DFT results

monoclinic CdSiO3 (cadmium metasilicate) (P2_1/c) / r²SCAN+rVV10 / V/N 12.6 Å³/atom [measured: volume = 12.62 Å³/atom (293 K, diffraction)]
monoclinic AsCd2Ge2P3 (Pc) / r²SCAN / V/N 23.1 Å³/atom
tetragonal AlCd2CuTe4 (I-42m) / r²SCAN+rVV10 / V/N 30.6 Å³/atom
tetragonal BiDy2LaO4TeTh (P4mm) / HSE06 / V/N 20.5 Å³/atom
α-magnesium sesquicarbide / r²SCAN+rVV10 / V/N 12.4 Å³/atom
trigonal HfS4Sn (P-3m1) / HSE06+D3 / V/N 21.5 Å³/atom
orthorhombic Ag3AsS4 (silver thioarsenate) (Pmn2_1) / r²SCAN / V/N 22.6 Å³/atom [measured: volume = 22.33 Å³/atom (diffraction)]
LuYN2 (R-3m) / r²SCAN / V/N 14.0 Å³/atom